Simulation summary

| Formula | Space group | Functional | Computed energy band gap [eV] | measured |
|---|---|---|---|---|
| LaCuOSe | P4/nmm, #129 | hybrid DFT (HSE06) | 2.71 | band gap = 2.8 eV (powder, diffuse reflectance absorption edge) |